First-principles data

L12 Co3V by MEAM (force field) => volume 11 Å³ per atom [measured: Co3V (P6/mmm): volume 11.21 Å³/atom (diffraction)]